HSE06 predicts that hexagonal FeNb6Sb2 in P-62m (constrained to the Zr6FeSb2 lattice) has a density of states N(E) averaged over approximately E_F ± 0.2 eV of 0.607 states/eV per atom.
r²SCAN-L predicts that orthorhombic Ag2FeSc6 in Amm2 ((010) plane strained biaxially by +1.6%) has a density of states N(E) averaged over approximately E_F ± 0.2 eV of 1.658 states/eV per atom, an E_strained − E_unstrained of 1.375 meV per atom and a mean biaxial stress (tension positive) of 0.259 GPa.
PBEsol predicts that Heusler AlCo2Ta ((001) plane strained biaxially by -0.5%) has a density of states N(E) averaged over approximately E_F ± 0.2 eV of 0.436 states/eV per atom, a mean Fermi speed of 2.861 10⁵ m/s, a degree of spin polarisation around E_F of 16.40 %, a maximum local spin moment of 0.967 Bohr magnetons, an E_strained − E_unstrained of 0.759 meV per atom and a mean biaxial stress (tension positive) of -1.583 GPa. Experimentally, unstrained AlCo2Ta (Fm-3m) has an ordered moment of 0.75 μB (for Co).
optB86b-vdW predicts that Ti2PtCuAl2 in P-6m2 (-0.8% uniaxial strain along [1-100]) has a density of states N(E) averaged over approximately E_F ± 0.2 eV of 0.887 states/eV per atom.
r2SCAN gives trigonal GaZn2Y3 in P-3m1 ((0001) plane strained biaxially by +2.4%) a density of states N(E) averaged over approximately E_F ± 0.2 eV of 0.741 states/eV per atom, an E_strained − E_unstrained of 12.42 meV per atom and a mean biaxial stress (tension positive) of 3.508 GPa.
SCAN predicts that trigonal Sn4Cu3Au in P-3m1 has a density of states N(E) averaged over approximately E_F ± 0.2 eV of 0.308 states/eV per atom.
LDA predicts that tetragonal GaAg5As in P4/mmm has a density of states N(E) averaged over approximately E_F ± 0.2 eV of 0.321 states/eV per atom.
optB88-vdW predicts that A15 IrV3 in Pm-3n ([110]–[001] shear strain: +1.5%) (remark: doubtful) has a density of states N(E) averaged over approximately E_F ± 0.2 eV of 0.758 states/eV per atom.
rSCAN gives RbTaBr3 in P63/mmc (remark: doubtful: a missing or small moment may come from starting with too little spin, or none) a density of states N(E) averaged over approximately E_F ± 0.2 eV of 0.056 states/eV per atom.
PBEsol gives NiCuAl4 in P3m1 (-3% biaxial strain in the (10-10) plane, other dimensions held) a density of states N(E) averaged over approximately E_F ± 0.2 eV of 0.322 states/eV per atom and a mean biaxial stress (tension positive) of -9.694 GPa.
rev-vdW-DF2 predicts that InB2N2As in Fmm2 has a density of states N(E) averaged over approximately E_F ± 0.2 eV of 0.076 states/eV per atom.
PBEsol gives hexagonal HgCaAs in P6_3/mmc a density of states N(E) averaged over approximately E_F ± 0.2 eV of 0.418 states/eV per atom.
mBEEF gives L12 titanium trialuminide in Pm-3m (uniaxial ε_[110] = -3%, ε_⊥ = 0) a density of states N(E) averaged over approximately E_F ± 0.2 eV of 0.529 states/eV per atom, a mean Fermi speed of 5.395 10⁵ m/s, an E_strained − E_unstrained of 11.02 meV per atom and a stress along the uniaxial loading direction (positive for tension) of -7.724 GPa.
PBEsol predicts that rhombohedral NiCoW2Nb4 in R-3m ((0001) plane strained biaxially by -1%) has a density of states N(E) averaged over approximately E_F ± 0.2 eV of 0.877 states/eV per atom, a degree of spin polarisation around E_F of 17.80 %, a maximum local spin moment of 0.965 Bohr magnetons, an E_strained − E_unstrained of 3.846 meV per atom and a mean biaxial stress (tension positive) of -3.643 GPa.
HSE06 gives tetragonal Cu4MnS5 in I-4 ((001) plane strained biaxially by -1%) a density of states N(E) averaged over approximately E_F ± 0.2 eV of 0.249 states/eV per atom, a degree of spin polarisation around E_F of 96.51 % and a maximum local spin moment of 3.266 Bohr magnetons.
HISS predicts that orthorhombic Al3Fe5 in Cmmm ([001] axis strained uniaxially by -0.75%) (remark: doubtful: the cells may be in different spin or electronic states, so their differences needn't come from the stated change) has a density of states N(E) averaged over approximately E_F ± 0.2 eV of 0.244 states/eV per atom, a degree of spin polarisation around E_F of -5.15 % and a maximum local spin moment of 3.034 Bohr magnetons.